Computed values

r2SCAN meta-GGA gives Sr4PdTi3O12 (P-1) (remark: without LO-TO splitting) an ω_max(Γ) of 823 cm-1.

r2SCAN meta-GGA gives CaMgSn (P4/nmm) (remark: without LO-TO splitting) an ω_max(Γ) of 264 cm-1.

r2SCAN meta-GGA predicts that Pb2CrO5 (C2/m) (remark: without LO-TO splitting) has an ω_max(Γ) of 907 cm-1.

r2SCAN meta-GGA predicts that ErZnAsO (P4/nmm) (remark: without LO-TO splitting) has an ω_max(Γ) of 526 cm-1.

r2SCAN meta-GGA gives AgAsS2O8 (R-3) (remark: has imaginary modes; without LO-TO splitting) an ω_max(Γ) of 1250 cm-1.

r2SCAN meta-GGA gives Na6WP4 (P63mc) (remark: without LO-TO splitting) an ω_max(Γ) of 434 cm-1.

r2SCAN meta-GGA gives K2Zn2Be3F12 (P213) (remark: has imaginary modes; without LO-TO splitting) an ω_max(Γ) of 922 cm-1.

r²SCAN+U predicts that CdVO3 (Pnma) (remark: without LO-TO splitting) has an ω_max(Γ) of 896 cm-1.

r²SCAN+U predicts that AgCoIrF6 (P-31c) (remark: without LO-TO splitting) has an ω_max(Γ) of 524 cm-1.

r²SCAN+U predicts that CrSnO2 (P63/mmc) (remark: without LO-TO splitting) has an ω_max(Γ) of 591 cm-1.

r²SCAN+U predicts that alpha-chromia (remark: without LO-TO splitting) has an ω_max(Γ) of 678 cm-1.

r2SCAN meta-GGA predicts that Ba4B2ON4 (Cmce) (remark: without LO-TO splitting) has an ω_max(Γ) of 1713 cm-1.

r2SCAN meta-GGA predicts that Sc5Pd4Si6 (Immm) (remark: without LO-TO splitting) has an ω_max(Γ) of 466 cm-1.

r2SCAN meta-GGA predicts that TlEr2Cu3S5 (Cmcm) (remark: without LO-TO splitting) has an ω_max(Γ) of 350 cm-1.

When K3V(O2)4 (I-42m) is measured, the highest zone-centre phonon is 888 cm⁻¹ (powder, room-temperature Raman). r2SCAN meta-GGA gives potassium tetraperoxovanadate (I-42m) (remark: without LO-TO splitting) an ω_max(Γ) of 965 cm-1.

r2SCAN meta-GGA predicts that CuZnF4 (Cmmm) (remark: has imaginary modes; without LO-TO splitting) has an ω_max(Γ) of 539 cm-1.

r2SCAN meta-GGA gives FeSeS (Pmn21) (remark: without LO-TO splitting) an ω_max(Γ) of 389 cm-1.

r²SCAN+U predicts that Ca2CoIrO6 (P-1) (remark: has imaginary modes; without LO-TO splitting) has an ω_max(Γ) of 728 cm-1.

r2SCAN meta-GGA gives AuRhSe2 (R-3m) (remark: without LO-TO splitting) an ω_max(Γ) of 285 cm-1.

r2SCAN meta-GGA predicts that CsNb(PO4)2 (C2/m) (remark: without LO-TO splitting) has an ω_max(Γ) of 1281 cm-1.

r²SCAN+rVV10 gives Ca2SnBr6 (P-31m) (remark: without LO-TO splitting) an ω_max(Γ) of 212 cm-1.

r2SCAN meta-GGA predicts that MnInHfS3 (Cmcm) (remark: without LO-TO splitting) has an ω_max(Γ) of 363 cm-1.

r2SCAN meta-GGA gives ZrNbO4 (P21/c) (remark: has imaginary modes; without LO-TO splitting) an ω_max(Γ) of 711 cm-1.

As measured, AlB2 (P6/mmm) has a highest zone-centre phonon of 980 cm⁻¹ (hexagonal AlB2-type, Raman scattering). r2SCAN meta-GGA gives aluminum diboride (P6/mmm) (remark: without LO-TO splitting) an ω_max(Γ) of 993 cm-1.